Computed values

SCAN predicts that Pb7Bi4Se13 (space group C2/m) has a ΔE$_f$ of -0.4 eV per atom. PBE0 gives AlB2-type B$_2$Cr (space group #191) a G$_{iso}$ of 215 GPa, a polycrystalline elastic modulus E of 498 GPa, a ν (polycrystalline) of 0.160, a second-order elastic constant C$_{11}$ of 662 GPa, a second-order elastic constant C$_{12}$ of 112 GPa and a second-order elastic constant C$_{13}$ of 78.9 GPa. As measured, it has a shear modulus of 175 GPa (single crystal, 300 K, rectangular parallelepiped resonance), a Young's modulus of 540 GPa, a Poisson's ratio of 0.207 (300 K, Hill average of measured elastic constants), a C11 of 583.7 GPa (single crystal, 300 K, rectangular parallelepiped resonance), a C12 of 117.3 GPa (single crystal, 300 K, rectangular parallelepiped resonance) and a C13 of 119.7 GPa (single crystal, 300 K, rectangular parallelepiped resonance). r2SCAN meta-GGA predicts that NaCl-type STh has a volume per atom of 23 Å^3/atom. When it is measured, the volume is 22.93 Å³/atom (diffraction). r2SCANh gives inyoite (CaB$_3$O$_3$(OH)$_5$·4H$_2$O) a bulk modulus of 30 GPa. LAK gives RuGa2 (space group Fddd) a ΔE$_f$ of -0.4 eV per atom. Measurements on it find a formation enthalpy of -123 kJ/mol (give or take 0.017, by direct synthesis calorimetry). GLLB-SC gives Na2Ti3O7 (space group P21/m) (on the r2SCAN structure) a computed smallest direct gap of 5.43 eV. Experiment gives it an optical gap of 3.7 eV (pristine, undoped, UV-vis diffuse reflectance). r2SCAN0 predicts that orthorhombic GdO$_3$Sc (remark: in its own antiferromagnetic order) has a net magnetization of 0.0 μ_B/atom. GGA-PBE predicts that green phase BaCuGd$_2$O$_5$ has a μ$_{spin}$(Gd) of 6.80 μB and a μ$_{spin}$(Cu) of 0.54 μB. AM05 gives Zn2Mo3O8 (space group P63mc) a volume per atom of 11 Å^3/atom. Experiment gives it a volume of 11.00 Å³/atom (18 K, diffraction). AM05 predicts that In$_2$MgS$_4$ (space group #74) has a bulk modulus of 70 GPa. AM05 gives InNaTe$_2$ (space group #140) a volume per atom of 31 Å^3/atom. When it is measured, the volume is 31.53 Å³/atom (diffraction). HSE06 hybrid DFT gives AlFe (space group #221) a volume per atom of 13 Å^3/atom. Measurements on it find a volume of 12.32 Å³/atom (diffraction). HSE06+D3 gives Cl$_3$Re (space group #166) a ΔE$_f$ of -0.7 eV per atom. As measured, Cl3Re (R-3m) has a formation enthalpy of -263.6 kJ/mol, or -0.683 eV/atom (hexagonal, 298 K). revTPSS predicts that Ga$_2$O$_4$Zn spinel has a second-order elastic constant C$_{33}$ of 248 GPa, a second-order elastic constant C$_{44}$ of 104 GPa and a second-order elastic constant C$_{66}$ of 104 GPa. RPBE predicts that MoO$_5$V (space group #85) has a volume per atom of 18 Å^3/atom. Experimentally, MoO5V (P4/n) has a volume of 13.30 Å³/atom (diffraction). optB88-vdW gives KAl3(SO4)2(OH)6 (space group R-3m) a bulk modulus of 67 GPa.